At the WC level, Cd7S6Se (R3m) (remark: doubtful: it includes the strain energy of another functional's geometry) shows a formation energy of -0.60 eV per atom.

At the GGA-PBEsol level, PbHgO3 (Cmcm) shows a formation energy of -0.64 eV per atom.

According to GGA-PBE, Al6NiSm2Ge4 (R-3m) has a formation energy of -0.47 eV per atom.

At the DFT-LDA level, MgGeSi2N4 (I-4) (remark: doubtful: it includes the strain energy of another functional's geometry) shows a formation energy of -0.94 eV per atom.

According to PET-OMat-S (machine-learned potential), NiPt (P-6m2) has a formation energy of -0.02 eV per atom. Experiment gives NiPt (P4/mmm) a formation enthalpy of -19 kJ/mol, or -0.096 eV/atom (298 K, calorimetry).

At the PW91 level, Sb4GaVSe10 (Cm) (remark: doubtful: it includes the strain energy of another functional's geometry) shows a formation energy of -0.26 eV per atom.

At the SevenNet-l3i5 (machine-learned potential) level, Ga2AsSb (P3m1) shows a formation energy of -0.20 eV per atom.

According to GGA-PBEsol, InAuS2 (P3m1) has a formation energy of -0.23 eV per atom.

At the GGA-PBEsol level, a two-dimensional (2D) nanosheet of GeBi2Se2Te2 shows a formation energy of -0.23 eV per atom.

According to r²SCAN, NbZrSr2O6 (P4/mmm) has a formation energy of -3.30 eV per atom.

At the rev-vdW-DF2 level, Al3B5N8 (Imm2) shows a formation energy of -0.91 eV per atom.

According to GGA-PBE, GdB6 (gadolinium hexaboride) (Pm-3m) has a formation energy of -0.46 eV per atom.

According to SevenNet-0 (machine-learned potential), Au2ScGaS4 (P-3m1) has a formation energy of -0.83 eV per atom.

According to PET-MAD-S 1.6+D3(BJ) (machine-learned potential), Hg4SSeTe2 (Amm2) has a formation energy of -0.20 eV per atom.

At the DFT-LDA level, Hf2SeSH4 (P4/mmm) (remark: doubtful: it includes the strain energy of another functional's geometry) shows a formation energy of -0.34 eV per atom.

According to r²SCAN, CuCo2 (I4/mmm) (remark: doubtful: it includes the strain energy of another functional's geometry) has a formation energy of 0.11 eV per atom.